Calculated properties

[PET-OMat-S (machine-learned potential)] ordered Sn₀.₅Ge₀.₄Si₀.₁ (No. 8), [010] axis strained by +3%, remaining dimensions unchanged: strain energy per atom = 6.793 meV atom⁻¹, uniaxial normal stress (compression negative) = 2.414 GPa
[GGA-PBE] ordered Sc₀.₈In₀.₂N (No. 71), under biaxial strain of -1.6% in the (010) plane: longest Sc bond length in the first coordination shell = 2.300 Å, lattice strain perpendicular to the (010) planes = 1.126 %
[HSE] SnPb₃Br₈ (No. 187): calculated smallest direct gap = 3.361 eV
[GW (G₀W₀@PBEsol)] wurtzite magnesium telluride, under biaxial strain of +3% in the (101̄0) plane: calculated smallest direct gap = 3.158 eV; vs lab value: unstrained MgTe (β, wurtzite, P63mc): band gap = 3.49 eV (direct)
[PET-OMAD-S (machine-learned potential)] HfN (P63mc): total energy with respect to the NaCl-type structure = 406.6 meV atom⁻¹
[rev-vdW-DF2] Ta₃Nb₃C₂S₄ (No. 164) (remark: doubtful: it includes the strain energy of another functional's geometry): heat of formation = -0.71 eV per atom
[SevenNet-0 (machine-learned potential)] IrIn6Si2O8 (Fm-3m), -3.6% biaxial strain in the (001) plane: cell volume per atom = 15.2 Å³ per atom
[PBE+D3(BJ)] W₃TiS₇Se (No. 156): heat of formation = -0.98 eV per atom
[RPBE] A15 triniobium aluminide (No. 223), under biaxial strain of -3% in the (001) plane, other dimensions fixed: mean density of states in a window of roughly ±0.2 eV centred on EF = 1.196 states/eV per atom
[MS2] TaIrCo₂ (No. 123): heat of formation = -0.41 eV per atom
[PW91] Tl4C3 (R-3m) (remark: doubtful: it includes the strain energy of another functional's geometry): heat of formation = 1.58 eV per atom
[r²SCAN] TaVCN (No. 25), under 4 GPa pressure: mean density of states in a window of roughly ±0.2 eV centred on EF = 0.696 states/eV per atom, average band velocity magnitude at EF = 2.703 10⁵ m/s
[PBE+D4] Tl3Ga3S2Se4, sheet: E_vac − E_CBM = 4.58 eV
[GGA-PBE] Hf₂Cr₃B₆ (No. 65): heat of formation = -0.45 eV per atom
[PET-OMat-S (machine-learned potential)] InGaAlP₃ (No. 25): heat of formation = -0.41 eV per atom
[PET-MAD-S 1.6 (machine-learned potential)] wurtzite zinc monosulfide, under biaxial strain of +2% in the (0001) plane, other dimensions fixed: lowest optical phonon frequency at Γ (imaginary shown as negative) = 71.39 cm^-1
[GGA-PBEsol] NaLaZr2O6 (Imm2), +1.2% biaxial strain in the (001) plane: strain energy per atom = 2.938 meV atom⁻¹, mean in-plane normal stress in the tension-positive convention = 2.889 GPa
[LDA] monoclinic calcium dicarbide-II: cell volume per atom = 15.0 Å³ per atom; vs lab value: CaC2 (P-1): volume = 16.32 Å³/atom (diffraction)
[r²SCAN] AgCu₅Sn₂ (No. 25), under biaxial strain of +1.6% in the (001) plane, other dimensions fixed: mean density of states in a window of roughly ±0.2 eV centred on EF = 0.238 states/eV per atom, mean in-plane normal stress in the tension-positive convention = 3.704 GPa
[GGA-PBE] cubic perovskite lanthanum aluminium oxide, under biaxial strain of +1.6% in the (001) plane: strain energy per atom = 6.351 meV atom⁻¹, mean in-plane normal stress in the tension-positive convention = 5.397 GPa
[GGA-PBE] SrCaSn₂O₆ (No. 123) (remark: without LO-TO splitting): highest-frequency Γ mode without LO–TO splitting = 757 cm^-1
[PW91] wurtzite ZnTe (P63mc): calculated band gap = 1.10 eV; vs lab value: ZnTe (P63mc): band gap = 2.3 eV (nanostructure, micro-photoluminescence of single nanowires at room temperature)
[GGA-PBEsol] Sr2TiSnO6 (P4/mmm), on the lattice of Ba2TiSnO6: calculated band gap = 2.35 eV
[GGA-PBE] In3Ga (Cmmm), at 4 GPa: mean density of states in a window of roughly ±0.2 eV centred on EF = 0.434 states/eV per atom